{"formula": "palladium", "case": "+1.6% (110) biaxial strain", "xc": "LAK", "average volume per atom [Å³/atom]": 16.6, "lab value": "unstrained Pd (Fm-3m): volume 14.71 Å³/atom (diffraction)"}
{"formula": "tetragonal Hf4Cr", "sg": "I4/m", "case": "lattice parameters set to Ta4Cr values", "xc": "LDA", "density of states N(E) averaged over approximately E_F ± 0.2 eV [states/eV per atom]": 1.067}
{"formula": "CuAu3Sn4Sb4", "sg": "P-43m", "xc": "SevenNet-0 (machine-learned potential)", "average volume per atom [Å³/atom]": 26.0}
{"formula": "tetragonal MgCu2HfTe4", "sg": "I-42m", "xc": "PET-OMat-S (machine-learned potential)", "remark": "without LO-TO splitting", "highest optical phonon frequency at Γ [cm^-1]": 236}
{"formula": "monoclinic Y2ScIn3Se6", "sg": "C2/m", "xc": "r²SCAN", "m_h* (harmonic average over directions) [m_0]": 0.224, "max. Γ phonon freq. (computed cell) [cm^-1]": 226.8, "ΔE_mix vs. R-3m ScInSe2 and R-3m YInSe2 [meV per atom]": 5.338}
{"formula": "cubic MgTiIrRh", "sg": "F-43m", "xc": "BEEF-vdW", "E_f [eV atom⁻¹]": -0.77}
{"formula": "trigonal SrBaCu2As2", "sg": "P-3m1", "xc": "HSE12", "average volume per atom [Å³/atom]": 23.9}
{"formula": "rhombohedral B5PAsSb3", "sg": "R3m", "xc": "SCAN+rVV10", "m_h* (harmonic average over directions) [m_0]": 0.221}